Computed values

When Li2PdSb(311) surface [Fm-3m] is calculated with r2SCAN+rVV10, the E_vac − EF is 3.8 eV.

When Al2Ti7O15(001) surface [C2/m] is calculated with DFT-r2SCAN, the E_vac − EF is 3.6 eV.

We ran r2SCAN+D4 on Nd2Te5(010) surface [Cmcm] and found that its E_vac − EF is 5.1 eV.

When Ru2IrB2(100) surface [P4/mbm] is calculated with DFT-r2SCAN, the E_vac − EF is 5.0 eV.

We ran DFT-r2SCAN on La3NiPt(100) surface [P21/m] and found that its E_vac − EF is 2.7 eV.

We ran DFT-r2SCAN on the (22-43) surface of Fe8Ga [R-3] and found that its E_vac − EF is 3.8 eV.

We ran DFT-r2SCAN on Mg5NbRh6(10-12) surface [P-3m1] and found that its E_vac − EF is 3.8 eV.

When D023 Pd3Tl(112) surface is calculated with DFT-r2SCAN, the E_vac − EF is 4.5 eV.

When the (111) surface of Mn3Cu [C2/m] is calculated with DFT-r2SCAN, the E_vac − EF is 4.7 eV.

We ran DFT-r2SCAN on the (110) surface of Hf2Zn [I4/mmm] and found that its E_vac − EF is 4.3 eV.

We ran DFT-r2SCAN on Fe3GaAl2(11-20) surface [P63/mmc] and found that its E_vac − EF is 3.8 eV.

In experiments on the (321) surface of W (Im-3m), the work function is 4.49 eV ((321) face). We ran DFT-r2SCAN on the (321) surface of W [Im-3m] and found that its E_vac − EF is 4.5 eV.

We ran r2SCAN+rVV10 on Zr3Ti2Ga3(21-30) surface [P63/mcm] and found that its E_vac − EF is 4.1 eV.

We ran DFT-r2SCAN on AuZn4(231) surface [I4/m] and found that its E_vac − EF is 4.3 eV.

When the (310) surface of Lu2Cu2Sn [P4/mbm] is calculated with DFT-r2SCAN, the E_vac − EF is 3.9 eV.

When PuNi3-type YIr3(0001) surface is calculated with DFT-r2SCAN, the E_vac − EF is 3.0 eV.

When the (10-10) surface of Ti2Cr3Si [P63/mmc] (no spin) is calculated with DFT-r2SCAN, the E_vac − EF is 4.2 eV.

We ran DFT-r2SCAN on Sc3Zr2N5(010) surface [C2/m] and found that its E_vac − EF is 2.0 eV.

When the (111) surface of MnP-type PdGe [Pnma] is calculated with RPBE, the E_vac − EF is 4.4 eV.

We ran DFT-r2SCAN on the (10-12) surface of Ti4AlCO2 [P63/mmc] and found that its E_vac − EF is 3.3 eV.

We ran DFT-r2SCAN on the (001) surface of Ni2AuAl [P4/mmm] (no spin) and found that its E_vac − EF is 4.9 eV.

We ran DFT-r2SCAN on Ti2VC3(01-12) surface [P-3m1] and found that its E_vac − EF is 4.2 eV.

We ran r2SCAN+rVV10 on the (111) surface of La3ScO [Pm-3m] and found that its E_vac − EF is 3.4 eV.

When Zr3SbN(010) surface [Cmcm] is calculated with DFT-r2SCAN, the E_vac − EF is 4.6 eV.